DFT results

| Compound | Space group | Case | Functional | Remark | Result | experiment |
|---|---|---|---|---|---|---|
| Ga3Co2Ti3 | #189 | - | PBEsol+DMFT at 600 K with a fixed double counting, paramagnetic | - | paramagnet's gap by DMFT 0.0 eV; mass enhancement by DMFT 1.25; electronic heat capacity coefficient γ by DMFT, per formula unit 11.6 mJ/(mol K²); instantaneous local moment by DMFT 1.615 μB; lasting local moment by DMFT 0.16 μB | - |
| PuBr2Cl2 | Cmmm | - | r²SCAN+D4 | - | shear modulus 6 GPa; Young's modulus 16 GPa | - |
| AgGa(SeO4)2 | C2/m | - | r²SCAN+rVV10 | - | volume 12.9 Å³/atom | - |
| L10 PtFe | #123 | - | PBEsol+DMFT at 600 K with a fixed double counting | - | magnetic ions' share of the states at the poorer edge of the gap by DMFT, taken as 0 if there is no gap or a wide band sets it 0.00 %; mean lasting moment of the Fe atoms by DMFT 2.66 μB | - |
| ZnCo2Si | #123 | element: Si, hole: whole | r²SCAN, with a whole hole | may be 1 to 2 eV off in a magnet with no gap | first inflection of the Si K edge with a whole hole 1840.2 eV; first peak of the Si K edge with a whole hole 1844.7 eV; tallest peak of the Si K edge with a whole hole 1844.7 eV | - |
| Tl4Ni7P6O24 | #8 | - | r²SCAN+U | - | density 5.96 g/cm³; energy above competing phases 5 meV/atom | - |
| MnLi2F5 | #15 | - | r²SCAN+U | - | volume 10.5 Å³/atom | volume 10.62 Å³/atom (diffraction) |
| Hf3Bi2Sb | Cmcm | - | optB86b-vdW | - | density 12.54 g/cm³; energy above competing phases -10 meV/atom; states at Fermi level 0.48 per eV per atom | - |
| MoZrY2O8 | #82 | - | r²SCAN | - | volume 12.5 Å³/atom | - |
| Bi4GaIn3 | #215 | - | r²SCAN+rVV10 | - | net magnetic moment 0.00 μB/atom | - |
| Cs2CrF6 | I4/mmm | - | r²SCAN | - | highest zone-centre line's slope with pressure 3.22 cm⁻¹ per GPa; highest zone-centre line's Grüneisen parameter 0.10; highest Raman-active line's slope with pressure 2.92 cm⁻¹ per GPa; least Grüneisen parameter of a zone-centre line above 50 cm⁻¹ 0.09; bulk modulus under hydrostatic pressure 18 GPa; highest vibration at Γ, without the longitudinal shift 612 cm⁻¹ | - |
| Cd5TeSe4 | I-4m2 | - | r²SCAN | - | bulk modulus 49 GPa | - |